Calculated properties

Crystal & Symmetry & System & Functional & Result & measured \\
\hline
Mg2PbZnTe4 & Pm & - & PBEsol+D3 & calculated minimum direct energy gap 1.422 eV & - \\
rhombohedral AuCN & R3m & - & HSE06+D3 & calculated minimum direct energy gap 4.577 eV; hole effective mass mh* harmonically averaged over directions 1.578 m_e; elastic stiffness c11 12.63 GPa; elastic stiffness c12 3.96 GPa; elastic stiffness c13 3.30 GPa; elastic stiffness c33 602.0 GPa & - \\
orthorhombic Zn3SnS2Se2 & Cmm2 & - & SOGGA11-X & calculated minimum direct energy gap 3.925 eV & - \\
ZnN2 & C2/m & on the lattice of HgN2 & HSEsol+SOC & calculated minimum direct energy gap 1.214 eV & - \\
K2BrI & P4/mmm & - & HSE06 hybrid DFT & calculated minimum direct energy gap 5.081 eV; hole effective mass mh* harmonically averaged over directions 1.204 m_e & - \\
monoclinic Al2Ge2O7 & C2/m & P = 9 GPa & DSH & calculated minimum direct energy gap 7.782 eV & - \\
CO2 & Pbcn & at 8 GPa & B1WC & calculated minimum direct energy gap 8.502 eV & - \\
monoclinic C7H3F2As & P21/m & P = 4 GPa & vdW-DF2 & calculated minimum direct energy gap 2.162 eV & - \\
orthorhombic Sn2SeTe & Pmn21 & [100] axis strained uniaxially by +1.6% & GW (G₀W₀@HSE06) & calculated minimum direct energy gap 1.098 eV & - \\
trigonal WAlInO6 & P-31c & - & HSE06 hybrid DFT & calculated minimum direct energy gap 4.249 eV & - \\
triclinic AuAgCaSiTe3Se & P1 & - & HSE06 hybrid DFT & calculated minimum direct energy gap 1.748 eV; hole effective mass mh* harmonically averaged over directions 0.562 m_e & - \\
monoclinic Pb4S3Te & C2/m & - & HSE06 hybrid DFT & calculated minimum direct energy gap 0.989 eV & - \\
monoclinic CI3F3Si & C2/m & P = 3 GPa & DFT-LDA & calculated minimum direct energy gap 2.467 eV & - \\
fluorite-type SiO2 & - & - & HSE06@PBE & calculated minimum direct energy gap 3.616 eV & SiO2 (P42/mnm): optical gap = 8.75 eV (single crystal, 290 K, optical absorption threshold) \\
monoclinic Ga5NPAs3 & Cm & P = 6 GPa & HSE06 hybrid DFT & calculated minimum direct energy gap 0.921 eV & - \\
LiTaO2 & R3m & - & TASK & calculated minimum direct energy gap 2.335 eV & - \\
cubic Be3MgPo4 & P-43m & - & DFT (PBEsol) & calculated minimum direct energy gap 1.300 eV & - \\
monoclinic Ca4H6BrCl & C2/m & [010] axis strained uniaxially by -3% & B3PW91 & calculated minimum direct energy gap 3.238 eV & - \\
trigonal Sn4ZrS7Se3 & P3m1 & - & DFT-LDA & calculated minimum direct energy gap 1.058 eV & - \\
orthorhombic Zn2Cd4MgTe7 & Imm2 & - & HSE06 hybrid DFT & calculated minimum direct energy gap 1.824 eV & - \\
tetragonal Hg7MgTe8 & I-42m & lattice parameters set to MgCd7Te8 values & r2SCAN0 & calculated minimum direct energy gap 0.922 eV & - \\
tetragonal Sn5MgO6 & P4mm & P = 4.5 GPa & HSE06@PBE & calculated minimum direct energy gap 2.023 eV & - \\
triclinic C26H10N4 & P-1 & P = 2 GPa & HSE06+D3(BJ) & calculated minimum direct energy gap 0.961 eV & - \\
rhombohedral AlAg2NaCl6 & R3 & (10-10) in-plane biaxial strain of +2.4%, no out-of-plane cell relaxation & HSE06 hybrid DFT & calculated minimum direct energy gap 4.235 eV & - \\
orthorhombic Ag2SbScSe4 & Ama2 & lattice parameters set to Ag2SbGaSe4 values & HSE06 hybrid DFT & calculated minimum direct energy gap 1.137 eV & - \\
Cs2KRbSe6 & Cm & - & PBE0 & calculated minimum direct energy gap 2.515 eV & - \\
Bi2Te3 & Fmm2 & - & HSE06+D3(BJ) & calculated minimum direct energy gap 0.790 eV & Bi2Te3 (R-3m): smallest direct gap = 0.18 eV \\
KAgO2 & Cmcm & - & DFT (PBEsol) & calculated minimum direct energy gap 1.478 eV & - \\
cubic Zr2La2S7 & Fd-3m & - & CAM-B3LYP & calculated minimum direct energy gap 5.048 eV & - \\
monoclinic C7H5N & Pc & - & HSE06+D3 & calculated minimum direct energy gap 4.650 eV; hole effective mass mh* harmonically averaged over directions 5.788 m_e & - \\
Ac2SeTeH2 & P-3m1 & on the lattice of Ac2SeTeF2 & DFT (PBEsol) & calculated minimum direct energy gap 2.105 eV & - \\
rhombohedral Sn5STe4 & R3m & - & r2SCAN meta-GGA & calculated minimum direct energy gap 0.353 eV & - \\